DFT results

CdFeS2 (No. 122) by r2SCAN => computed energy gap 0.54 eV
RuRhGaGe2 (No. 116) by HSE06 => computed energy gap 0.09 eV
La2Sb (I4/mmm) by PBE => computed energy gap 0.00 eV; vs experiment: band gap 0 eV (a metal, no gap)
Cu3O4 (No. 14) by PBE => computed energy gap 0.00 eV
BaCa3As2O (No. 107) by DD-r²SCANH with spin-orbit coupling => computed energy gap 1.77 eV
ilmenite NaSbO3 by r²SCAN+rVV10 => computed energy gap 3.62 eV; vs experiment: band gap 3.6 eV (ilmenite)
La2Pd2O5 (P42/m) by r²SCANh => computed energy gap 2.41 eV
KSnSb (No. 186) by HSE06 => computed energy gap 0.69 eV; vs experiment: band gap 0.54 eV (powder, diffuse reflectance)
CoRuSi2 (No. 4) by r2SCAN => computed energy gap 0.09 eV
LuAsSe (No. 62) by r2SCAN => computed energy gap 0.00 eV
Ca3La2Te6 (R-3m) by HSE06 => computed energy gap 1.94 eV
Tl2S (No. 147) by HSE06+D3 => computed energy gap 0.90 eV; vs experiment: Tl2S (R-3): band gap 1.2 eV
Rb13Fe4O17 (No. 1) by HSE06 => computed energy gap 1.79 eV
MnThF6 (No. 65) by HSE06 => computed energy gap 7.23 eV
Hg3IBr5 (Cmc21) by HSE06 => computed energy gap 3.08 eV
SnS (No. 31) by r²SCAN+rVV10 => computed energy gap 0.93 eV; vs experiment: SnS (Pnma): band gap 1.08 eV (300 K, optical absorption)
LiZnPO4 (R3) by GW (G0W0 from r²SCAN) => computed energy gap 7.75 eV
cubic perovskite RbMgF3 by r²SCAN0 => computed energy gap 11.15 eV
Li5La6O6I13 (No. 8) by HSE06 => computed energy gap 2.36 eV
CsYCoSe3 (No. 63) by r²SCAN+rVV10 => computed energy gap 1.02 eV
TlBF4 (No. 216) by PBE => computed energy gap 6.05 eV
SrTaSbO6 (No. 149) by r2SCAN => computed energy gap 3.64 eV
LaBiS3 (No. 62) by HSE06+D3 => computed energy gap 1.87 eV
Na2ThS3 (No. 15) by HSEsol => computed energy gap 3.36 eV